Calculated properties

compound; space group; system; theory; remark; result; lab value
Cd1 P2 Sn1; No. 160; -2.4% strain applied along the [1-100] axis; LAK; -; density of states within about 0.2 eV of the Fermi level 0.052 states/eV per atom; -
MnP-type NiSi; Pnma; -1% biaxial strain in the (001) plane; GFN1-xTB (tight binding); doubtful: it relaxed to a cell whose proportions differ from the given one's by over 8%; volume 13.8 Å³ per atom; unstrained NiSi (Pnma): volume 12.15 Å³/atom (diffraction)
Fe1 La2 S6 Ti1; No. 225; P = 4.5 GPa; DFT (PBEsol); doubtful; density of states within about 0.2 eV of the Fermi level 0.220 states/eV per atom; -
Ag1 Zn1; No. 123; shear strain of +4.5% between the [110] and [001] directions; DFT (PBE); -; "density of states within about 0.2 eV of the Fermi level 0.252 states/eV per atom; mean Fermi velocity 14.09 10⁵ m/s; energy relative to the unstrained cell 5.433 meV/atom; shear stress 2.439 GPa"; -
Al1 As1 B1 Sb1; No. 6; ordered, space group Pm, 50% unlike pairs; DFT (PBEsol); -; "lattice constant a 6.519 Å; lattice constant b 3.806 Å; lattice constant c 6.607 Å; density 4.750 g/cm³; mean distance to the nearest neighbour 2.250 Å"; -
Cd6 Mg2 S3 Se5; No. 8; -; WC; doubtful: it includes the strain energy of another functional's geometry; formation energy -0.77 eV per atom; -
tetragonal PbTiO3; P4mm; +1.5% uniaxial strain along [110], other dimensions held; PET-OMat-S+D3(BJ) (machine-learned potential); doubtful: it relaxed to a cell whose proportions differ from the given one's by over 8%; "energy relative to the unstrained cell 2.338 meV/atom; uniaxial stress, positive in tension 3.729 GPa"; -
Cd6 Se1 Te6 Zn1; No. 8; -; DFT (PBE); -; formation energy -0.48 eV per atom; -
TiW2MoS8; Pmm2; -; GFN1-xTB (tight binding); -; lowest optical phonon at the zone centre (negative if imaginary) 20.97 cm⁻¹; -
ordered Ta0.5Nb0.5Sb; No. 8; -; DFT (PBEsol); -; mean distance from the Sb site to its 6 nearest neighbours 2.781 Å; -
CuZnO2; R-3m; at 12 GPa; DFT (PBE); -; "density of states within about 0.2 eV of the Fermi level 0.511 states/eV per atom; mean Fermi velocity 2.311 10⁵ m/s; spin polarisation near the Fermi level -100 %; largest spin moment on one atom 0.642 μB"; -
Fe3 Ni8 Pt1; No. 47; -; EAM (force field); -; "shear modulus (Hill average) 65.45 GPa; Young's modulus (Hill average) 173.9 GPa; Poisson's ratio (Hill average) 0.329; longitudinal speed of sound in a polycrystal 5.001 km/s; transverse speed of sound in a polycrystal 2.527 km/s; elastic Debye temperature 376.6 K"; -